CaRuO4 in I41/amd by HSE06 -> calculated energy band gap 2.47 eV
Sr2TaPt4Si3 in P-4m2 by r2SCAN -> DOS within ~0.2 eV of E_F 0.516 states/eV per atom, Hill-averaged shear modulus G_H 45.48 GPa, Hill Young's modulus E_H 122.7 GPa, c11 195.7 GPa, c12 90.74 GPa, c13 116.9 GPa
FeCuSi in Cmcm by SevenNet-0 (machine-learned potential) -> cell volume per atom 12.0 Å³ per atom
MgNi2Ga in P42/mmc by LDA -> DOS within ~0.4 eV of E_F 0.537 states/eV per atom
PbIn2O4 in Fd-3m by MACE-MPA-0 (machine-learned potential) -> lowest optical-branch frequency at the BZ center (negative for an imaginary mode) 84.79 cm^-1
In3PtAu2 in P4/mmm by PET-OMAD-S (machine-learned potential) -> ΔH_f -0.18 eV atom⁻¹
PdNi6Au2In3 in P3m1 by PBEsol -> DOS within ~0.4 eV of E_F 0.883 states/eV per atom
C4H5N3O2 in P1, at 3 GPa by r2SCAN+D3(BJ) -> cell volume per atom 8.1 Å³ per atom; vs measured: C4H5N3O2 (P1) at ambient pressure: volume = 9.69 Å³/atom (105 K, diffraction)
Nb4AlN3 in P63/mmc by r2SCAN+rVV10 -> DOS within ~0.4 eV of E_F 0.422 states/eV per atom
Nb10Ga7 in P-31m by PET-MAD-S 1.6 (machine-learned potential) (remark: without LO-TO splitting) -> top zone-centre optical mode 288 cm^-1
Zr3IrCoNiAl3 in P-62m by mBEEF -> DOS within ~0.4 eV of E_F 0.488 states/eV per atom, energy per atom referenced to the P-6 atomic arrangement -0.006 meV/atom
Hf2NbFe4Ge4 in Immm, FM spin arrangement by PBEsol -> ΔH_f -0.45 eV atom⁻¹